DFT results

HgZnGaAs2 in P2/m, No. 10 / PBE / density of states N(E) averaged over approximately EF ± 0.2 eV: 0.350 states/eV per atom
ordered Sn0.5Ge0.5Se in Pmc21, No. 26, ε_[100] = -3%, uniaxial / rVV10 / a-axis lattice constant: 3.959 Å / b-axis length: 4.701 Å / length of lattice vector c: 11.52 Å / calculated density: 5.409 g/cm³ / ⟨dNN⟩: 2.654 Å / shortest Se–X distance (X in the first shell): 2.598 Å
SnTe in R-3m / MACE-MPA-0 (machine-learned potential) (remark: doubtful: it includes the strain energy of another functional's geometry) / formation enthalpy: -0.26 eV/atom [measured: SnTe (NaCl structure (B1), Fm-3m): formation enthalpy -61.2 kJ/mol (298 K)]
SnO, sheet / HSE06@PBE / calculated VBM–CBM gap: 3.40 eV
4H-ZnS, initial space group P63mc, form 2 / PBEsol (remark: doubtful: the k-mesh, or the interpolation on it, may be too coarse) / formation enthalpy: -0.82 eV/atom [measured: ZnS (phase not stated): formation enthalpy -206 kJ/mol (298 K)]
ordered W0.5Mo0.5Se3 in P4/mmm, No. 123 / PET-OMAD-S (machine-learned potential) / compression modulus: 81 GPa
CuGaSe2 in P63/mmc, No. 194 / PBEsol / a-axis lattice constant: 3.789 Å / length of lattice vector c: 14.48 Å / calculated density: 5.373 g/cm³ / ⟨dNN⟩: 2.330 Å / shortest Ga–X distance (X in the first shell): 2.584 Å / largest Ga–ligand distance in the first coordination shell: 2.584 Å [measured: CuGaSe2 (chalcopyrite, I-42d): density 5.56 g/cm³]
BaMg2P2 in P-3m1, No. 164 / PBE / formation enthalpy: -0.96 eV/atom
B2 YZn, +2% equibiaxial strain in (111), other strain components zero / LDA / density of states N(E) averaged over approximately EF ± 0.2 eV: 1.175 states/eV per atom / mean Fermi velocity ⟨vF⟩: 2.809 10⁵ m/s / elastic strain energy: 8.584 meV/atom / mean in-plane stress (negative in compression): 3.171 GPa
ZnSiO3 in C2/m, No. 12 / MACE-MPA-0+D3(BJ) (machine-learned potential) / volume: 10.7 Å3/atom [measured: ZnSiO3 (C2/c): volume 11.05 Å³/atom (diffraction)]
ordered Mg0.25Cd0.75S0.375Se0.625 in Cm, No. 8, -1% equibiaxial strain in (001) / MACE-MPA-0 (machine-learned potential) / elastic strain energy: 1.056 meV/atom / mean in-plane stress (negative in compression): -0.608 GPa
ZrMoSi2 in R-3m, No. 166 / PET-MAD-S 1.6 (machine-learned potential) / volume: 17.3 Å3/atom
SnSSe, sheet / r2SCAN (remark: doubtful) / electron affinity: 5.06 eV
IrPtSi2 in Pmc21, No. 26, +3.6% shear deformation between [010] and [100] / PBEsol / density of states N(E) averaged over approximately EF ± 0.2 eV: 0.148 states/eV per atom / elastic strain energy: 6.608 meV/atom / shear component of the stress tensor: 4.050 GPa
Ge3Si3N8 in R3, -3.6% uniaxial strain along [0001] / PBEsol (remark: doubtful) / directionally averaged hole effective mass (harmonic mean): 1.262 m₀ / elastic strain energy: 18.70 meV/atom
PdNi3GeSi3 in Pm, No. 6, ε_[010] = +2%, uniaxial / PBEsol / density of states N(E) averaged over approximately EF ± 0.2 eV: 0.325 states/eV per atom